DFT results

Q: What does DFT (r2SCAN) give for Ag3AsO4 in P-43n (+3% biaxial strain in the (001) plane, other dimensions held) (remark: doubtful: the gap is so narrow that the bands may be crossed or inverted)?
A: The calculated min. direct gap is 0.258 eV.
When unstrained Ag3AsO4 (P-43n) is measured, the band gap is 1.55 eV (powder, diffuse reflectance).